Computed values

Ni5Al2In in Cmmm; PET-OMat-S (machine-learned potential); average volume per atom: 12.6 Å³ per atom
In4AlN2Sb3 in Imm2; DFT-r2SCAN; average volume per atom: 24.6 Å³ per atom
Zr₂S in P6₃/mmc, at 10 GPa; GFN1-xTB (tight binding); average volume per atom: 21.0 Å³ per atom
GaAlN₂ in P3m1, P3m1 order with 38% unlike pairs; DFT-PBEsol; average volume per atom: 10.9 Å³ per atom
Nb₂Ta₃CN₄ in P3m1; rVV10; average volume per atom: 11.3 Å³ per atom
Sc₃LaO₆ in Imm2; DFT-PBEsol; average volume per atom: 12.3 Å³ per atom
C₈H₂₀AuF₆N₄P in C2/m, at 2 GPa; HSE06+D3; average volume per atom: 8.4 Å³ per atom [measured: C8H20AuF6N4P (C2/m) at ambient pressure: volume 9.40 Å³/atom (90 K, diffraction)]
Fe7Ir in P4/mmm; HSE12 (remark: doubtful); average volume per atom: 12.8 Å³ per atom
PuSb in Fm-3m, +2.25% biaxial strain in the (001) plane; mBEEF; average volume per atom: 31.3 Å³ per atom [measured: unstrained PuSb (Fm-3m): volume 30.39 Å³/atom (diffraction)]
YMg₅ in C2/m; BEEF-vdW; average volume per atom: 24.7 Å³ per atom
HfTaCa₂O₆ in R3; DFT-PBEsol; average volume per atom: 12.6 Å³ per atom
Al₅IrTa₂ in C2/m, +3.6% uniaxial strain along [010]; PET-OMat-S (machine-learned potential); average volume per atom: 16.3 Å³ per atom
In₄SeS₄ in C2/m; DFT-PBEsol; average volume per atom: 23.0 Å³ per atom
GaZnMn₂ in P4/mmm; PET-OMat-S (machine-learned potential); average volume per atom: 13.5 Å³ per atom
Al₂InAs₂Sb in Cm; r²SCAN+SOC; average volume per atom: 26.7 Å³ per atom
Ga₃AlN₄ in Pmm2; DFT-PBEsol; average volume per atom: 11.1 Å³ per atom
Ti₂Te₃ in R3̄; DFT-r2SCAN; average volume per atom: 25.3 Å³ per atom
CuPdSc₂ in Fm3̄m; DFT-PBEsol; average volume per atom: 17.0 Å³ per atom
GaZnNiRh in F4̄3m; SCAN; average volume per atom: 12.4 Å³ per atom
AgPd₂Cr in P4/mmm, at 8 GPa; PET-OMat-S (machine-learned potential); average volume per atom: 14.7 Å³ per atom
SmFeSn in P4/nmm; PET-OMat-S (machine-learned potential); average volume per atom: 23.1 Å³ per atom
CuCs₂BrCl₆ in I4/mmm; DFT-r2SCAN; average volume per atom: 30.6 Å³ per atom
Hf₄CN in I4̄m2; MACE-MPA-0 (machine-learned potential); average volume per atom: 15.9 Å³ per atom
Zn₂ZrHf₅O₂ in Amm2, at 4 GPa; DFT-PBEsol; average volume per atom: 15.6 Å³ per atom